Computed values

| Compound | Symmetry | Case | Functional | Result | experiment |
|---|---|---|---|---|---|
| GaIn3O6 | R3 | Si substituting for Ga, 1 in 4 | DFT-PBEsol | cell length a 5.386 Å; cell length c 14.20 Å; average distance from the dopant site to its 6 nearest neighbors 1.850 Å; atomic volume change ΔΩ/Ω<sub>0</sub> -0.443 % | - |
| Hf<sub>5</sub>C<sub>2</sub>N<sub>3</sub> | C2/m | P incorporated on the N sublattice (site 2 of 2), 1 in 9 | DFT-PBE | cell length a 5.693 Å; cell length b 3.285 Å; cell length c 13.52 Å; average distance from the dopant site to its 6 nearest neighbors 2.479 Å; atomic volume change ΔΩ/Ω<sub>0</sub> 3.318 % | - |
| chalcopyrite AgInSe2 | I-42d | - | DFT-PBEsol | cell length a 6.063 Å; cell length c 11.89 Å | a = 6.102, c = 11.69 Å (chalcopyrite, 298 K) |
| HfZrS4 | P-3m1 | As substituting for S (next to 3 Hf), under +1.5% of biaxial strain in the (0001) plane, 1 in 16 | PBE+D3(BJ) | cell length a 3.670 Å; cell length c 11.30 Å; average distance from the dopant site to its 3 nearest neighbors 2.691 Å; atomic volume change ΔΩ/Ω<sub>0</sub> -0.774 % | - |
| BiSbSeTe<sub>2</sub> | Pm | - | PBE+D3(BJ) | cell length a 7.338 Å; cell length b 4.235 Å; cell length c 10.17 Å; D<sub>calc</sub> 7.200 g cm⁻³; mean nearest-neighbour (NN) spacing 2.961 Å; β angle of the conventional unit cell 104.0 degrees | - |
| CuBiSeO | P4/nmm | - | DFT (LDA) | cell length a 3.854 Å; cell length c 8.811 Å; D<sub>calc</sub> 9.328 g cm⁻³; mean nearest-neighbour (NN) spacing 2.378 Å; minimum atomic pair distance r<sub>min</sub> 2.298 Å | a = 3.93, c = 8.932 Å (293 K, neutron powder diffraction), density 8.9 g/cm³ (298 K, theoretical density from cell) |
| thortveitite-type Sc<sub>2</sub>Si<sub>2</sub>O<sub>7</sub> | - | Mg incorporated on the Sc sublattice, 25% Mg | DFT-PBEsol | cell length a 6.392 Å; cell length b 8.579 Å; cell length c 4.720 Å; average distance from the dopant site to its 6 nearest neighbors 2.126 Å; atomic volume change ΔΩ/Ω<sub>0</sub> 0.090 % | - |
| Mn-Zn-Al compound Mn<sub>2</sub>ZnAl | P4/mmm | - | DFT-PBEsol | cell length a 2.711 Å; cell length c 6.947 Å; D<sub>calc</sub> 6.579 g cm⁻³; mean nearest-neighbour (NN) spacing 2.587 Å; minimum atomic pair distance r<sub>min</sub> 2.587 Å | - |
| Ga2Al3Sb5 | C2 | - | DFT-PBEsol | cell length a 13.73 Å; cell length b 6.139 Å; cell length c 9.707 Å; D<sub>calc</sub> 4.760 g cm⁻³; mean nearest-neighbour (NN) spacing 2.653 Å; β angle of the conventional unit cell 135.0 degrees | - |
| scandium tantalum gallium arsenide (ScTaGa<sub>2</sub>As<sub>2</sub>) | F222 | - | DFT-PBEsol | cell length a 5.083 Å; cell length b 8.759 Å; cell length c 8.968 Å; D<sub>calc</sub> 8.570 g cm⁻³; mean nearest-neighbour (NN) spacing 2.671 Å; average distance between Sc and its 10 nearest neighbours 2.828 Å | - |
| B<sub>2</sub>NP | P3m1 | - | DFT-PBE | cell length a 2.897 Å; cell length c 4.871 Å; D<sub>calc</sub> 3.124 g cm⁻³; mean nearest-neighbour (NN) spacing 1.700 Å; average distance between P and its 4 nearest neighbours 1.884 Å | - |
| WSeTe | P-6m2 | Sb substituting for Se, 1 in 8 | rev-vdW-DF2 | cell length a 3.440 Å; cell length c 13.46 Å; average distance from the dopant site to its 3 nearest neighbors 2.746 Å; atomic volume change ΔΩ/Ω<sub>0</sub> 0.357 % | - |
| ordered Ga<sub>0.5</sub>Al<sub>0.5</sub>P | Pmc2<sub>1</sub> | C incorporated on the P sublattice (site 1 of 2), 1 in 16 | DFT-PBEsol | cell length a 3.795 Å; cell length b 6.587 Å; cell length c 6.284 Å; average distance from the dopant site to its 4 nearest neighbors 1.997 Å; atomic volume change ΔΩ/Ω<sub>0</sub> -3.260 % | - |
| titanium molybdenum sulfide (TiMoS<sub>4</sub>) | P-6m2 | Se incorporated on the S sublattice (next to 3 Ti), 1 in 16 | PBE+D3(BJ) | cell length a 3.224 Å; cell length c 11.94 Å; average distance from the dopant site to its 3 nearest neighbors 2.540 Å; atomic volume change ΔΩ/Ω<sub>0</sub> 1.025 % | - |
| ordered In<sub>0.25</sub>Al<sub>0.25</sub>Ga<sub>0.5</sub>Sb | Pmm2 | Si incorporated on the Al sublattice, 1 in 4 | DFT-PBE | cell length a 4.462 Å; cell length b 8.979 Å; cell length c 6.341 Å; average distance from the dopant site to its 4 nearest neighbors 2.661 Å; atomic volume change ΔΩ/Ω<sub>0</sub> 0.412 % | - |
| NaCl-type NaH | - | - | DFT-PBEsol | cell length a 4.791 Å; D<sub>calc</sub> 1.450 g cm⁻³; mean nearest-neighbour (NN) spacing 2.395 Å; average distance between Na and its 6 nearest neighbours 2.395 Å | a = 4.89 Å (rock salt), density 1.4 g/cm³ (rock-salt) |
| C49 TiSi<sub>2</sub> | Cmcm | Ge incorporated on the Si sublattice (next to 4 Si and 4 Ti), 25% Ge | DFT-PBE | cell length a 3.587 Å; cell length b 13.76 Å; cell length c 3.615 Å; average distance from the dopant site to its 8 nearest neighbors 2.632 Å; atomic volume change ΔΩ/Ω<sub>0</sub> 3.621 % | - |
| ordered Ta<sub>0.5</sub>Nb<sub>0.5</sub>P | Pmm2 | - | DFT-PBEsol | cell length a 3.317 Å; cell length b 3.317 Å; cell length c 11.28 Å; D<sub>calc</sub> 8.984 g cm⁻³; mean nearest-neighbour (NN) spacing 2.515 Å; minimum atomic pair distance r<sub>min</sub> 2.513 Å | - |
| alpha-SnO | P4/nmm | - | r²SCAN+D3(BJ) | cell length a 3.795 Å; cell length c 4.782 Å | a = 3.849, c = 4.894 Å (296 K, diffraction) |
| Au-Mg compound Au<sub>3</sub>Mg<sub>2</sub> | P-3m1 | Pb incorporated on the Mg sublattice, 16.7% Pb | DFT-PBEsol | cell length a 4.525 Å; cell length c 5.654 Å; average distance from the dopant site to its 11 nearest neighbors 3.088 Å; atomic volume change ΔΩ/Ω<sub>0</sub> 2.399 % | - |
| ordered Sn<sub>0.5</sub>Ge<sub>0.5</sub> | P3m1 | In incorporated on the Sn sublattice (site 2 of 4), under +1% of biaxial strain in the (0001) plane, 25% In | DFT-PBEsol | cell length a 4.346 Å; cell length c 14.40 Å; average distance from the dopant site to its 4 nearest neighbors 2.784 Å; atomic volume change ΔΩ/Ω<sub>0</sub> 1.510 % | - |
| ordered Ta<sub>0.5</sub>Nb<sub>0.5</sub>N | Imm2 | - | DFT-PBEsol | cell length a 2.929 Å; cell length b 5.729 Å; cell length c 5.073 Å; D<sub>calc</sub> 11.78 g cm⁻³; mean nearest-neighbour (NN) spacing 2.213 Å; minimum atomic pair distance r<sub>min</sub> 2.213 Å | - |
| ZrTe2 | P-3m1 | - | PBE+D3(BJ) | cell length a 3.876 Å; cell length c 6.541 Å; D<sub>calc</sub> 6.762 g cm⁻³; mean nearest-neighbour (NN) spacing 2.887 Å; average spacing between adjacent layers 6.540 Å | a = 3.94 Å (CdI2 type), density 6.38 g/cm³ |
| Zr2AlN | P63/mmc | O substituting for N, 1 in 8 | DFT-PBE | cell length a 3.250 Å; cell length c 14.40 Å; average distance from the dopant site to its 6 nearest neighbors 2.302 Å; atomic volume change ΔΩ/Ω<sub>0</sub> -0.185 % | - |
| zirconium chromium nitride (Zr<sub>4</sub>CrN<sub>5</sub>) | Immm | - | DFT-PBEsol | cell length a 3.169 Å; cell length b 4.510 Å; cell length c 15.73 Å | - |
| otavite (CdCO3) | R-3c | - | DFT-PBE | cell length a 5.013 Å; cell length c 16.63 Å | a = 4.92, c = 16.296 Å (X-ray powder diffraction) |
| Mg3B2O6 | Pnnm | - | DFT-PBEsol | cell length a 4.503 Å; cell length b 5.378 Å; cell length c 8.426 Å | a = 4.497, b = 5.398, c = 8.416 Å (diffraction, on the paper's own axes) |
| CoSbS | P2<sub>1</sub>3 | - | DFT-PBE | cell length a 5.844 Å; D<sub>calc</sub> 7.082 g cm⁻³; mean nearest-neighbour (NN) spacing 2.395 Å; minimum atomic pair distance r<sub>min</sub> 2.329 Å | a = 5.844 Å (ullmannite type, 298 K, high-pressure modification), density 7.08 g/cm³ (ullmannite type, high-pressure modification, 298 K, X-ray density) |
| Sn2S2SeTe | P3m1 | - | r²SCAN+D3(BJ) | cell length a 3.806 Å; cell length c 12.37 Å | - |
| ordered Ga<sub>0.2</sub>Al<sub>0.8</sub>As | Cm | - | DFT-r2SCAN | cell length a 13.31 Å; cell length b 4.016 Å; cell length c 9.828 Å; β angle of the conventional unit cell 119.5 degrees | - |
| lithium chromium oxide (Li<sub>2</sub>CrO<sub>4</sub>) | Cmcm | - | DFT-PBEsol | cell length a 5.663 Å; cell length b 8.437 Å; cell length c 6.237 Å | - |
| ordered PbSe<sub>0.5</sub>Te<sub>0.5</sub> | R-3m | - | DFT-PBEsol | cell length a 4.435 Å; cell length c 21.71 Å; D<sub>calc</sub> 8.363 g cm⁻³; mean nearest-neighbour (NN) spacing 3.102 Å; minimum atomic pair distance r<sub>min</sub> 3.068 Å | - |